Computed values

formula & symmetry & system & functional & remark & result & measured \\
\hline
HgZn3SeSTe2 & Cm & - & GGA-PBE & - & density 5.827 g/cm³; mean distance to the nearest neighbour 2.515 Å; lattice constant a 8.537 Å; lattice constant b 8.502 Å; lattice constant c 5.991 Å; β of the conventional cell 90.07 ° & - \\
Ga2AlAs3 & P3m1 & - & GGA-PBEsol & - & lowest optical phonon at the zone centre (negative if imaginary) 56.56 cm⁻¹ & - \\
Sb2Os2O7 & Fd-3m & - & r²SCAN & - & computed band gap 0.16 eV & - \\
GeGa2Te4 & I-4m2 & - & LAK & - & density of states within about 0.2 eV of the Fermi level 0.437 states/eV per atom & - \\
InGaAs2 & P3m1 & -0.75% biaxial strain parallel to (11-20) & GGA-PBEsol & without LO-TO splitting & highest zone-center phonon frequency 247 cm⁻¹ & - \\
Bi6Te5Se & P3m1 & -1% uniaxial strain along [1-100] & HSE06@PBE & doubtful: the k-points may have missed a band edge, or a crossing of bands & computed smallest direct gap 0.261 eV & - \\
EuScMn4P4 & P2/m & +0.8% uniaxial strain along [010] & GGA-PBEsol & doubtful & density of states within about 0.2 eV of the Fermi level 0.784 states/eV per atom; spin polarisation near the Fermi level 19.25 % & - \\
Ge6SSe5 & P2/m & - & GGA-PBE & - & mean distance from the Ge site to its 6 nearest neighbours 2.814 Å & - \\
PdCuIn4 & I422 & - & PET-OMat-S (machine-learned potential) & - & formation energy -0.19 eV per atom & - \\
ZrSiC2 & P3m1 & - & GGA-PBE & doubtful & hole mass (harmonic mean over directions) 1.182 m_e & - \\
InS & - & sheet, +1.5% biaxial strain in its plane & GGA-PBEsol & - & energy relative to the unstrained cell 3.381 meV/atom; mean in-plane stress, positive in tension 1.148 N/m & - \\
NbCr2Ta3C6 & P3 & - & GGA-PBE & - & volume 11.3 Å³ per atom & - \\
low quartz (SiO2) & - & - & rigid-ion Morse (force field) & - & volume 12.7 Å³ per atom & volume 12.54 Å³/atom (diffraction) \\
Au & I4/mmm & - & GGA-PBEsol & - & volume 17.4 Å³ per atom & Au (Fm-3m): volume 16.88 Å³/atom (293 K, diffraction) \\
zinc blende ZnS & F-43m & +1% biaxial strain parallel to (111) & CHGNet 0.3.0 (machine-learned potential) & - & energy relative to the unstrained cell 1.228 meV/atom; mean in-plane stress, positive in tension 1.193 GPa & - \\
Mg2LaTe3F & P-6m2 & - & GGA-PBEsol & - & static dielectric constant 19.5 & - \\
Y6InAlN8 & C2/m & ε_[100] = +0.75%, uniaxial & GGA-PBEsol & - & volume 13.4 Å³ per atom & - \\
Cd2Hg2S2TeSe & Pm & - & Stillinger-Weber (force field) & - & volume 27.7 Å³ per atom & - \\
half-Heusler ErNiSb & - & - & GGA-PBEsol & - & volume 20.4 Å³ per atom & volume 20.55 Å³/atom (diffraction) \\
NbReSSe3 & P3m1 & - & LDA+SOC & - & density of states within about 0.2 eV of the Fermi level 0.804 states/eV per atom & - \\
ScPS4 & I-4 & - & LDA & - & density 2.751 g/cm³; mean distance to the nearest neighbour 2.123 Å; lattice constant a 5.872 Å; lattice constant c 7.147 Å; mean distance from the Sc site to its 4 nearest neighbours 2.503 Å & - \\
Ge3SiO8 & P2/m & - & GGA-PBEsol & - & computed smallest direct gap 1.833 eV & - \\
Pd2Au7Sn3 & P3m1 & - & rSCAN & doubtful: it includes the strain energy of another functional's geometry & formation energy -0.09 eV per atom & - \\
TlCaF3 & Pm-3m & same cell size and shape as CsCaF3 & LDA & - & shear modulus (Hill average) 25.56 GPa; Young's modulus (Hill average) 66.46 GPa; elastic constant C11 117.5 GPa; elastic constant C12 24.33 GPa; elastic constant C44 16.70 GPa & - \\
rhombohedral In2O3 & - & +1.2% biaxial strain parallel to (0001) & GGA-PBEsol & - & volume 13.2 Å³ per atom & unstrained In2O3 (R-3c): volume 12.61 Å³/atom (diffraction) \\
V3NiP2 & Pm & - & GGA-PBE & - & largest spin moment on one atom 0.000 μB & - \\
Ir & - & - & r²SCAN+rVV10 & - & density of states within about 0.2 eV of the Fermi level 0.873 states/eV per atom; mean Fermi velocity 8.212 10⁵ m/s & - \\
Ti6AlSiC4 & P-6m2 & under biaxial strain of +3% in the (0001) plane, other dimensions fixed & r²SCAN & - & energy relative to the unstrained cell 29.40 meV/atom; mean in-plane stress, positive in tension 12.14 GPa & - \\
ScGaN2 & P3m1 & - & r²SCAN & - & formation energy -1.22 eV per atom & - \\
Ba2ScVN4 & P4mm & under biaxial strain of -3.6% in the (100) plane, other dimensions fixed & GGA-PBE & - & mean distance to the nearest neighbour 2.129 Å; shortest distance from Ba to its first shell of neighbours 2.757 Å; longest distance from Ba to its first shell of neighbours 3.362 Å & - \\
Sc3AlN4 & Pm & +2% uniaxial strain along [100] & GGA-PBE & - & computed smallest direct gap 1.853 eV & - \\
ZrPtSi & F-43m & - & PET-MAD-S 1.6 (machine-learned potential) & - & formation energy -1.12 eV per atom & - \\